Computed values

Crystal, Symmetry, Case, Method, Volume per atom [Å³/atom], expt.
(FexTi1−x)2O3 (x = 0.75), R-3c, configurationally random alloy, r2SCAN+U, 10.3, -
CmHCl2, R3m, -, r2SCAN+rVV10, 20.6, -
PdSn4, Ccce, -, r2SCAN, 24.1, volume 23.55 Å³/atom (diffraction)
Cu2O15V6, P-1, -, r2SCAN+U, 11.6, -
HgAlCl4, P-1, -, r2SCAN+rVV10, 26.4, -
Hf7O16Zr, I-4m2, -, r2SCAN, 11.1, -
BaCa3Pd, I4mm, -, r2SCAN+rVV10, 39.1, -
BaZrxSn1−xO3 (x = 0.619), Pm-3m, configurationally random alloy, r2SCAN, 14.6, -
3R-MoSSe, R3m, -, r2SCAN+rVV10, 19.3, -
C8H6Cl2O4, Pnma, -, r2SCAN+rVV10, 10.7, -
GaTe1−xSx (x = 0.75), P63/mmc, configurationally random alloy, r2SCAN+rVV10, 24.1, -
2H-AgNiO2, P63/mmc, -, r2SCAN, 11.3, AgNiO2 (R-3m): volume 11.45 Å³/atom (diffraction)
SnGe3Te4, Pmmm, -, r2SCAN+rVV10, 27.6, -
Hf(O1−xSex)2 (x = 0.0625), P21/c, configurationally random alloy, r2SCAN, 12.1, -
Ba4Mn3O12Sc, R-3m, -, r2SCAN, 13.2, -
ZnTe, Cmcm, -, r2SCAN+rVV10, 24.3, ZnTe (F-43m): volume 28.22 Å³/atom (diffraction)